Computed values

Q: What does DFT-PBEsol give for TiZr2HfSi4 [Pmm2, orthorhombic]?
A: The formation energy per atom is -0.6 eV/atom.

Q: What does SCAN give for BaPbZr2O6 [Amm2] (at 12 GPa) (remark: doubtful)?
A: The directionally averaged hole effective mass (harmonic mean) is 1.585 mₑ.

Q: What does PBE0@PBE give for LiBiO3 [R-3c, rhombohedral]?
A: The calculated band gap Eg is 2.4 eV.
Experiment gives LiBiO3 (Pccn) an optical gap of 1.7 eV (diffuse reflectance).

Task: estimate the PET-OMAD-S+D3(BJ) (machine-learned potential) result for HgZnSTe [P3m1, trigonal].
Answer: formation energy per atom -0.3 eV/atom

Q: What does DFT-PBE give for YScSi2O7 [C2/m, monoclinic] (67% unlike-species pairs, C2 ordering)?
A: The conduction-band effective mass is 2.14 mₑ.

Q: What does hybrid DFT (HSE06) give for ordered Cd0.5Zn0.5O [P3m1, trigonal]?
A: The calculated min. direct gap is 1.474 eV.

Task: estimate the rSCAN result for VSnSe4 [P-3m1, trigonal] (FM).
Answer: magnetization M 0.2 μ_B/atom

Task: estimate the DFT-PBEsol result for B2 MgAg [Pm-3m, cubic] (at 4 GPa).
Answer: lattice parameter along the a axis 3.228 Å, density ρ 6.526 g cm⁻³, mean distance to the closest neighbouring atom 2.795 Å, shortest Mg nearest-neighbour distance 2.795 Å, maximum first-shell Mg–neighbour separation r_max 2.795 Å and change in cell volume -4.717 %
Experimentally, MgAg (beta', Pm-3m) at ambient pressure has a density of 6.111 g/cm³ (single crystal, 77 K). Experimentally, MgAg (Pm-3m) at ambient pressure has a = 3.28 Å (diffraction).

Task: estimate the DFT-PBEsol result for IrNiSi2 [Pmm2, orthorhombic] ((001) plane strained biaxially by -1%).
Answer: lattice parameter along the a axis 2.877 Å, b 3.436 Å, unit-cell parameter c 4.973 Å, density ρ 10.37 g cm⁻³, mean distance to the closest neighbouring atom 2.350 Å and shortest Ni nearest-neighbour distance 2.301 Å

Q: What does rev-vdW-DF2 give for Al3B3N5P [Amm2, orthorhombic]?
A: The directionally averaged hole effective mass (harmonic mean) is 1.480 mₑ.

Task: estimate the DFT-PBE result for Mg3Hg [P63/mmc].
Answer: formation energy per atom -0.2 eV/atom
Experiment gives Mg3Hg (phase not stated) a formation enthalpy of -84.5 kJ/mol (298 K, Knudsen effusion mass spectrometry).

Q: What does DFT-PBE give for Sc2InAlN4 [Pmmm] (at 15 GPa)?
A: The conduction-band effective mass is 0.26 mₑ.

Q: What does revTPSS give for NbWO4 [Cmmm, orthorhombic] (remark: doubtful: it includes the strain energy of another functional's geometry)?
A: The formation energy per atom is -2.0 eV/atom.

Q: What does DFT-PBEsol give for Ti3Ir3Ge2Si [P3, trigonal]?
A: The density ρ is 11.11 g cm⁻³, the mean distance to the closest neighbouring atom is 2.489 Å, the lattice parameter along the a axis is 6.331 Å, the unit-cell parameter c is 3.850 Å and the average Ir-site bond length (8 nearest neighbors) is 2.619 Å.

Task: estimate the PET-OMAD-S+D3(BJ) (machine-learned potential) result for SiO2 [Pccn, orthorhombic] ((100) plane strained biaxially by +1%).
Answer: cell volume per atom 14 Å³/atom
When unstrained SiO2 (P3221) is measured, the volume is 12.55 Å³/atom (diffraction).

Task: estimate the DFT (r2SCAN) result for HfCrN2 [P4/mmm].
Answer: magnetization M 0.8 μ_B/atom